Calculated properties

EAM (force field) predicts that beta-nickel monoaluminide has an isotropic aggregate VP of 4.972 km s⁻¹, a polycrystalline transverse sound velocity of 2.133 km s⁻¹ and a Debye temperature ΘD from the average sound velocity of 302.7 K. PBE predicts that HfN (space group P63/mmc) has a N(E) within ~0.2 eV of EF of 0.262 states/eV per atom. PBEsol0 predicts that the sodium copper oxide Na4CuO3 (space group Cc) has a computed energy band gap of 3.08 eV. AM05 gives SrZrO3 (space group P63/mmc) a directionally averaged hole effective mass (harmonic mean) of 1.624 mₑ. rigid-ion Morse (force field) gives SnSiO4 (space group P2) (-2% (001) biaxial strain) a strain energy per atom of 1.472 meV per atom and an average in-plane stress (σxx + σyy)/2 (tensile > 0) of -0.799 GPa. HSE06 gives VZrCN (space group P4/mmm) (remark: doubtful) a computed energy band gap of 0.00 eV. PBEsol gives AuAgSn8 (space group C222) (-1.5% biaxial strain in the (001) plane) a lattice parameter a of 6.408 angstrom, a lattice constant b of 11.51 angstrom, a unit-cell parameter c of 6.667 angstrom, a density of 8.472 g cm⁻³, a mean nearest-neighbor separation of 2.857 angstrom and a shortest Ag–neighbor distance in the first coordination shell of 2.860 angstrom. PBEsol predicts that the yttrium scandium nitride YScN2 (space group P4/mmm) has a wavenumber of the lowest-lying optical phonon at the Brillouin zone centre (negative if imaginary) of -129.8 cm⁻¹. r2SCAN gives hcp zirconium (remark: without LO-TO splitting) a highest phonon wavenumber at q = 0 (without LO–TO splitting) of 140 cm⁻¹. PBEsol gives In2GaAl3N6 (space group Cm) (-1.5% biaxial strain in the (001) plane) a lattice parameter a of 11.84 angstrom, a lattice constant b of 3.198 angstrom, a unit-cell parameter c of 7.801 angstrom, a density of 5.395 g cm⁻³, a mean nearest-neighbor separation of 1.929 angstrom and a shortest N–neighbor distance in the first coordination shell of 1.880 angstrom. PET-OMAD-S (machine-learned potential) predicts that ZnCdSSe (space group P3m1) (+3.6% axial strain along [0001] at fixed cross-section) has a wavenumber of the lowest-lying optical phonon at the Brillouin zone centre (negative if imaginary) of 51.07 cm⁻¹. PET-MAD-S 1.6 (machine-learned potential) gives the magnesium cadmium zinc sulfide Mg2CdZnS4 (space group Cm) an incompressibility of 62 GPa. PBE predicts that GaBPSb (space group Pmm2) has a computed energy band gap of 0.00 eV. r2SCAN predicts that a nanosheet of indium(II) sulfide (uniaxially strained in-plane by +1.6%, normal to a shortest lattice vector) has a strain energy per atom of 1.536 meV per atom and an in-plane uniaxial stress (+ tensile, − compressive) of 0.939 N/m. PBE+D3(BJ) predicts that InGaSeTe (space group P-6m2) (-0.5% biaxial strain in the (0001) plane) (remark: without LO-TO splitting) has a highest phonon wavenumber at q = 0 (without LO–TO splitting) of 279 cm⁻¹. r2SCAN gives WMn intermetallic (space group R-3m) (remark: not the ground state; doubtful: it includes the strain energy of another functional's geometry) a ΔHf of 0.45 eV atom⁻¹. PBEsol gives RuCuAl4 intermetallic (space group P21/m) (uniaxial [001] strain of -3%) a lattice parameter a of 4.158 angstrom, a lattice constant b of 5.690 angstrom, a unit-cell parameter c of 8.029 angstrom, a density of 4.772 g cm⁻³, a mean nearest-neighbor separation of 2.460 angstrom and a shortest Al–neighbor distance in the first coordination shell of 2.450 angstrom. PBE predicts that BaSrZr2O6 (space group Amm2) (remark: doubtful: it includes the strain energy of another functional's geometry) has a ΔHf of -3.26 eV atom⁻¹. GFN1-xTB (tight binding) predicts that SnSi5C6 (space group P3m1) (under an applied pressure of 3 GPa) has a computed energy band gap of 1.97 eV. r2SCAN gives silver(I) tellurite (space group Pma2) (remark: doubtful: it includes the strain energy of another functional's geometry) a ΔHf of -0.60 eV atom⁻¹. PET-OMat-S (machine-learned potential) predicts that MnCuBaYO5 (space group P4mm) has an incompressibility of 104 GPa. Experiment gives Ti5Si3 (P63/mcm) a volume of 15.57 Å³/atom (diffraction). PET-OMat-S (machine-learned potential) predicts that Ti5Si3 (space group I4/mcm) has a V/N of 15.5 Å^3/atom. PBE gives TiLuO3Cl (space group C2/m) a lattice parameter a of 9.927 angstrom, a lattice constant b of 3.839 angstrom, a unit-cell parameter c of 9.620 angstrom, a density of 5.770 g cm⁻³, a mean nearest-neighbor separation of 2.076 angstrom and an angle between the a and c axes of the conventional cell of 105.9 deg. PBEsol predicts that δ-MoN (space group P63mc) (-3% uniaxial strain along [0001]) (remark: doubtful) has a strain energy per atom of 17.89 meV per atom.